{"formula": "W2S3Te", "sg": "Imm2, No. 44", "xc": "HISS", "theoretical electronic band gap [eV]": 0.63}
{"formula": "V6Pd2CuAu", "sg": "Amm2", "case": "-2% uniaxial strain along [001]", "xc": "PBEsol", "electronic density of states near the Fermi level (within about 0.2 eV) [states/eV per atom]": 0.857, "E(ε) − E(0) [meV per atom]": 1.210, "σ_uniaxial (tensile > 0) [GPa]": -1.731}
{"formula": "NaAgS", "sg": "F-43m, No. 216", "xc": "PBEsol", "G_Hill [GPa]": 20.50, "isotropic Young's modulus in the Voigt–Reuss–Hill (VRH) scheme [GPa]": 54.15, "C11 [GPa]": 80.69, "C12 [GPa]": 35.19, "C44 [GPa]": 19.12}
{"formula": "LiGaS2 (lithium gallium sulfide)", "sg": "I-42d, No. 122", "xc": "r2SCAN", "atomic volume [Å³/atom]": 20.0, "experimental value": "LiGaS2 (Pna21): volume 20.01 Å³/atom (diffraction)"}
{"formula": "SrBi2O4", "sg": "R-3m, No. 166", "case": "under uniaxial strain of +4.5% in the [11-20] direction, other dimensions fixed", "xc": "GW (G0W0 from HSE06)", "theoretical electronic band gap [eV]": 3.51}
{"formula": "Sr2LaNbO6", "sg": "R-3", "xc": "mBEEF", "electron effective mass m* [mₑ]": 1.05}
{"formula": "TlAlPAs", "sg": "Cm, No. 8", "case": "with the lattice vectors of InAlPAs", "xc": "HISS+SOC", "theoretical Eg (direct) [eV]": 1.348}
{"formula": "Na3Ag2AuF6", "sg": "C2/m", "case": "+1.6% biaxial strain in the (001) plane", "xc": "HSE06", "theoretical electronic band gap [eV]": 3.48}
{"formula": "Na2YBiSe4", "sg": "P2/m, No. 10", "xc": "HSE06", "theoretical Eg (direct) [eV]": 2.454}
{"formula": "BaSrSe2O6", "sg": "R-3, No. 148", "case": "under uniaxial strain of +0.5% in the [1-100] direction", "xc": "MACE-MPA-0 (machine-learned potential)", "atomic volume [Å³/atom]": 18.8}
{"formula": "CaSbO2Cl", "sg": "P21/m, No. 11", "xc": "PBEsol", "remark": "without LO-TO splitting", "highest Γ-point phonon frequency [cm⁻¹]": 628}
{"formula": "AgBF4 (silver fluoroborate)", "sg": "Cmcm, No. 63", "xc": "r2SCAN-L", "theoretical Eg (direct) [eV]": 3.512}